DFT results

ScInN2 [P3m1], -1.5% (0001) biaxial strain | r2SCAN | theoretical lowest direct bandgap 1.826 eV
MoSeTe [P-6m2] | r2SCAN | theoretical lowest direct bandgap 0.539 eV
α-SnCN2H5I3 [Amm2] | mBJ | theoretical lowest direct bandgap 1.180 eV
2H-SnS2 [P-3m1], +0.8% biaxial strain in the (0001) plane | B3LYP | theoretical lowest direct bandgap 2.692 eV; vs observed: unstrained SnS2 (P-3m1): smallest direct gap = 2.88 eV (optical measurement)
Na3Ag2Cl5 [C2/m], -0.75% strain applied along the [001] axis | PBE+D3 | theoretical lowest direct bandgap 2.685 eV
Mg2HgSeTe2 [I-4m2], +3.6% equibiaxial strain in (001), other strain components zero | PBEsol | theoretical lowest direct bandgap 0.601 eV
rock-salt CsCl [Fm-3m] | PBE | theoretical lowest direct bandgap 4.775 eV; vs observed: CsCl (Pm-3m): band gap = 8.3 eV
WMoO6, sheet | HSE06 | theoretical lowest direct bandgap 3.489 eV
SiC [P3m1] | HSE06@PBE | theoretical lowest direct bandgap 3.900 eV; vs observed: SiC (3C, F-43m): smallest direct gap = 6.0 eV (298 K)
Cd2Zn2S3Se [P3m1], +3% (0001) biaxial strain | PBEsol | theoretical lowest direct bandgap 0.829 eV
wurtzite BN, -2% (11-20) biaxial strain | GW (G₀W₀@LDA) | theoretical lowest direct bandgap 10.33 eV; vs observed: BN (hexagonal (layered), P63/mmc): smallest direct gap = 6.42 eV (film, 300 K, photocurrent excitation spectroscopy)
Sc4AlN5 [I4/mmm], under 5 GPa | HSE06 | theoretical lowest direct bandgap 1.059 eV